Calculated properties

Compound  Space group  Case  Theory  Remark  Result  expt.
Si7Ge  P-43m  -  LDA  -  mixing energy relative to Ge and Si in the Fd3̄m structure 6.181 meV/atom  -
ordered Sn₀.₂₅Si₀.₂₅Ge₀.₅  Pm, No. 6  +1% uniaxial deformation along [010]  GGA-PBEsol  -  electronic DOS in a window of about ±0.2 eV centered on the Fermi energy 0.047 states/eV per atom; elastic strain energy 0.719 meV/atom; applied uniaxial stress (σ > 0 for tension) 0.938 GPa  -
Ba₂SeF₂  I4/mmm, No. 139  -  r²SCAN  -  CBM effective mass 0.87 mₑ  -
Ga₃AlP₃Sb  Amm2, No. 38  -  GGA-PBEsol  without LO-TO splitting  maximum zone-center phonon frequency (no LO-TO splitting) 443 cm-1  -
ruthenium  Cmcm, No. 63  -  HSEsol+SOC  -  atomic volume 13.0 Å^3/atom  Ru (P63/mmc): volume = 13.57 Å³/atom (diffraction)
Ta-Pt compound TaPt₃  P4/mmm, No. 123  -  EAM (force field)  doubtful: it relaxed to a cell whose proportions differ from the given one's by over 8%  bulk modulus B_0 203 GPa  -
tantalum tungsten molybdenum selenide (Ta₂WMoSe₈)  P3m1, No. 156  -  r2SCAN+rVV10  without LO-TO splitting  maximum zone-center phonon frequency (no LO-TO splitting) 343 cm-1  -
sodium strontium tin bromide (Na₂SrSnBr₆)  R3, No. 146  in the Na₂CaSnBr₆ lattice  GGA-PBEsol  -  lowest q = 0 optical phonon frequency ν_opt (minus sign if imaginary) 39.10 cm-1; average high-frequency dielectric constant 3.732; direction-averaged n(0) 1.932; extraordinary minus ordinary refractive index -0.007  -
Ca2La4Sn2AsN  I4/mmm  -  GGA-PBEsol  -  E_f -0.88 eV/atom  -
Mg₂Zn₃STe₄  R3m, No. 160  -  PBEsol+D3  -  atomic volume 27.8 Å^3/atom  -
lanthanum niobium vanadium oxide (La₂NbVO₈)  I4̄m2, No. 119  -  r²SCAN  -  E_f -3.37 eV/atom  -
YAuSn  P63mc  -  r²SCAN  -  electronic DOS in a window of about ±0.2 eV centered on the Fermi energy 0.178 states/eV per atom  -